C10H14CdN4O4 (P-1): theory against experiment

### Volume
| source | value | notes |
|---|---|---|
| r²SCAN+rVV10 | 9.32 Å³/atom | calculated |
| lab | 10.08 Å³/atom | 293 K, diffraction |